First-principles data

At the PBE0@PBE level, TaAlO<sub>4</sub> (C2/m, no. 12) (-2.4% biaxial strain parallel to (001)) shows a calculated smallest direct gap of 7.066 eV.
At the HSE06@PBE level, Cd3Pb2Se4Te (Cm) shows a calculated smallest direct gap of 1.683 eV.
At the HSE03 level, SnSi<sub>5</sub>C<sub>6</sub> (P3m1, no. 156) (+2.25% biaxial strain parallel to (0001)) shows a calculated smallest direct gap of 3.217 eV.
According to HSE06@PBE, InYN<sub>2</sub> (P2<sub>1</sub>/m, no. 11) (-1.5% biaxial strain parallel to (010)) has a calculated smallest direct gap of 1.840 eV.
According to B3LYP, ScIn2AlO6 (R3) has a calculated smallest direct gap of 5.004 eV.
At the HSE06@PBE level, Ca<sub>2</sub>NCl (R-3m, no. 166) (uniaxial strain ∥ [0001]: -3%) shows a calculated smallest direct gap of 3.607 eV.
According to HSE06@PBE, ordered Sn<sub>0.25</sub>Ge<sub>0.75</sub>Se (Pm, no. 6) (+1.5% biaxial strain parallel to (001)) (remark: doubtful: the step to a band edge, which was taken from another method's bands, may not hold here) has a calculated smallest direct gap of 1.215 eV.
According to WC, CrLa<sub>2</sub>O<sub>6</sub> (I-42m, no. 121) (-1.5% biaxial (001) strain at constant perpendicular cell length) has a calculated smallest direct gap of 2.527 eV. In experiments on unstrained CrLa2O6 (C2/c), the band gap is 2.39 eV (powder, diffuse reflectance absorption edge).
According to PBE+D3, AlInPAs (Pmm2, no. 25) (at a pressure of 1 GPa) has a calculated smallest direct gap of 0.990 eV.
According to HSE06@PBE, Ca2OCl2 (Cmmm) has a calculated smallest direct gap of 5.723 eV.
At the HSE06 hybrid DFT level, ordered Sn<sub>0.1</sub>Si<sub>0.4</sub>Ge<sub>0.5</sub> (I-4m2, no. 119) (+3% biaxial (001) strain at constant perpendicular cell length) shows a calculated smallest direct gap of 0.715 eV.
According to PBE0, Zn<sub>2</sub>MgO<sub>3</sub> (P3m1, no. 156) (P3m1 atomic arrangement with 33% mixed pairs) has a calculated smallest direct gap of 3.609 eV. In the lab, Zn2MgO3 (alloy, P63mc) shows a band gap of 3.99 eV (film, optical transmission).
At the DFT (PBEsol) level, GeSi<sub>2</sub>O<sub>6</sub> (C222, no. 21) (-3% biaxial strain parallel to (001)) shows a calculated smallest direct gap of 4.557 eV.
At the HSE06 hybrid DFT level, HfSSe (P3m1, no. 156) shows a calculated smallest direct gap of 1.804 eV.
According to RPBE, TiZrBa<sub>2</sub>O<sub>6</sub> (P4/mmm, no. 123) has a calculated smallest direct gap of 2.050 eV.
According to PBE0, ordered GaP<sub>0.25</sub>As<sub>0.75</sub> (Pmm2, no. 25) has a calculated smallest direct gap of 2.399 eV. Experiment gives GaP0.25As0.75 (alloy, F-43m) a band gap of 1.72 eV (film, photoluminescence).
According to GW (G0W0@PBE), ZnNaAs (P4/nmm, no. 129) (+2.25% biaxial strain parallel to (001)) has a calculated smallest direct gap of 0.853 eV.
At the PBE+D3(BJ) level, AlPS<sub>4</sub> (P-42c, no. 112) shows a calculated smallest direct gap of 2.807 eV.
According to HSE06@PBE, GaBaLiF<sub>6</sub> (P-31c, no. 163) (uniaxial [0001] strain of +1%, laterally clamped) has a calculated smallest direct gap of 8.359 eV.
At the DFT (PBEsol) level, ordered PbS<sub>0.5</sub>Se<sub>0.5</sub> (P4/mmm, no. 123) (uniaxial strain ∥ [001]: +1%) (remark: doubtful: the gap is so narrow that the bands may be crossed or inverted) shows a calculated smallest direct gap of 0.093 eV. Experiment gives unstrained PbS0.5Se0.5 (alloy, Fm-3m) a band gap of 0.33 eV (300 K).
According to DFT (PBEsol), fergusonite NbYO<sub>4</sub> (C2/c, no. 15) (uniaxial strain ∥ [100]: -0.8%) has a calculated smallest direct gap of 3.720 eV. When unstrained NbYO4 (C2/c) is measured, the optical gap is 4.3 eV (luminescence excitation spectrum).
At the r2SCAN meta-GGA level, Sn<sub>2</sub>Mg<sub>2</sub>GeO<sub>8</sub> (C2/m, no. 12) shows a calculated smallest direct gap of 2.519 eV.
At the HSE03 level, NbAlSr<sub>2</sub>O<sub>6</sub> (P4/mmm, no. 123) (cell parameters taken from Sr<sub>2</sub>ScNbO<sub>6</sub>) shows a calculated smallest direct gap of 2.338 eV.
At the HSE06@PBE level, SiO2 (I4/mcm) shows a calculated smallest direct gap of 7.208 eV. Measurements on SiO2 (P42/mnm) find an optical gap of 8.75 eV (single crystal, 290 K, optical absorption threshold).